Calculated properties

Formula & Space group & Case & Method & Remark & Result & experiment \\
\hline
Ba2SrZr3O9 & P4/mmm & - & DFT-r2SCAN & doubtful & hole mass (harmonic mean over directions) 1.335 m_e & - \\
caesium germanium iodide (CsGeI$_{3}$) & Pnma, orthorhombic & - & DFT (LDA) & - & volume 37.8 Å³/atom & CsGeI3 (R3m): volume = 42.79 Å³/atom (293 K, diffraction) \\
Sc5Si3 & P63/mcm & - & DFT-PBE & - & formation energy -0.77 eV/atom & formation enthalpy = -719.1 kJ/mol (solute-solvent drop calorimetry at 1473 K) \\
GaAlNP & P3m1, trigonal & [11$\bar{2}$0] axis strained uniaxially by -2% & DFT-PBE & doubtful: the cell isn't fully relaxed & volume 15.9 Å³/atom & - \\
B2 HfRu & Pm-3m & - & DFT (LDA) & without LO-TO splitting & highest zone-center phonon 173 cm-1 & - \\
tetragonal BaNi$_{2}$As$_{2}$ & I4/mmm, tetragonal & +3% strain along the [001] axis, no transverse cell relaxation & MACE-MPA-0 (machine-learned potential) & - & energy relative to the unstrained cell 3.166 meV/atom; uniaxial stress, positive in tension 1.540 GPa & - \\
HfTi$_{2}$VSe$_{8}$ & Pmmm, orthorhombic & - & DFT-PBEsol & - & density of states within about 0.4 eV of the Fermi level 0.453 states/eV per atom; spin polarisation near the Fermi level 48.52 %; largest spin moment on one atom 1.300 μB & - \\
ThPt$_{2}$Si$_{2}$ & P4/nmm, tetragonal & - & DFT-PBEsol & - & density of states within about 0.2 eV of the Fermi level 0.330 states/eV per atom & - \\
SnGeCO & R3m, rhombohedral & - & PBE+D3(BJ) & - & formation energy 0.05 eV/atom & - \\
SnSiO$_{4}$ & P2$_{1}$, monoclinic & - & DFT-r2SCAN & - & shortest distance from Si to its first shell of neighbours 1.613 Å; longest distance from Si to its first shell of neighbours 1.633 Å & - \\
Ge$_{2}$Ga$_{2}$Te$_{5}$ & P$\bar{3}$m1, trigonal & - & SCAN & - & density of states within about 0.2 eV of the Fermi level 0.393 states/eV per atom & - \\
LaB$_{2}$C$_{2}$ & P4/mbm, tetragonal & - & DFT-PBEsol & - & density of states within about 0.2 eV of the Fermi level 0.200 states/eV per atom & - \\
Mg4ZnO5 & I4/m & - & DFT-r2SCAN & - & electron effective mass 0.35 m_e & - \\
CaSrSn$_{2}$O$_{6}$ & P4/mmm, tetragonal & - & DFT-PBEsol & - & lattice constant a 4.039 Å; lattice constant c 8.076 Å; density 5.811 g/cm³; mean distance to the nearest neighbour 2.182 Å; shortest distance from Sr to its first shell of neighbours 2.856 Å; longest distance from Sr to its first shell of neighbours 2.879 Å & - \\
MgHfTiO5 & Amm2 & -3% biaxial strain in the (100) plane & PBE0+D3(BJ) & - & calculated band gap 5.66 eV & - \\
Sm2YCdZn4 & R-3m & - & PET-OMat-S (machine-learned potential) & - & shear modulus (Hill average) 24.85 GPa; Young's modulus (Hill average) 65.22 GPa; elastic constant C11 95.06 GPa; elastic constant C12 50.13 GPa; elastic constant C13 33.01 GPa; elastic constant C33 100.1 GPa & - \\
CsW$_{2}$S$_{6}$ & Fd$\bar{3}$m, cubic & - & PET-OMAD-S (machine-learned potential) & - & volume 26.7 Å³/atom & - \\
WVO$_{4}$ & Pnc2, orthorhombic & - & SevenNet-0 (machine-learned potential) & without LO-TO splitting & highest zone-center phonon 735 cm-1 & - \\
NiPt & P$\bar{6}$m2, hexagonal & - & LAK & - & density of states within about 0.2 eV of the Fermi level 0.844 states/eV per atom; mean Fermi velocity 3.863 10⁵ m/s; spin polarisation near the Fermi level -64.97 %; largest spin moment on one atom 1.014 μB & Ni0.5Pt0.5 (alloy, Fm-3m): ordered moment = 0.28 μB (for Ni, magnetic diffuse neutron scattering) \\
BaTi$_{2}$Sb$_{2}$S & P4/mmm, tetragonal & [001] axis strained uniaxially by +1.6% & DFT-PBE & - & density of states within about 0.2 eV of the Fermi level 0.900 states/eV per atom; spin polarisation near the Fermi level 28.39 %; largest spin moment on one atom 0.511 μB & - \\
TaVCo4 & F-43m & on the lattice of TaNbCo4 & DFT-PBEsol & doubtful & magnetic moment 0.27 μB/atom & - \\
PbSnO$_{2}$ & P4mm, tetragonal & +1.5% strain along the [110] axis, no transverse cell relaxation & rev-vdW-DF2 & - & energy relative to the unstrained cell 1.634 meV/atom; uniaxial stress, positive in tension 2.116 GPa & - \\
WMoN$_{2}$ & P3m1, trigonal & - & DFT-r2SCAN & - & lattice constant a 2.848 Å; lattice constant c 23.02 Å; density 12.64 g/cm³; mean distance to the nearest neighbour 2.158 Å; shortest distance from W to its first shell of neighbours 2.125 Å; longest distance from W to its first shell of neighbours 2.259 Å & - \\
tetragonal hafnium dioxide & - & (110)-plane biaxial strain: -2% & RPBE & - & calculated smallest direct gap 4.785 eV & unstrained HfO2 (phase not stated): smallest direct gap = 5.9 eV \\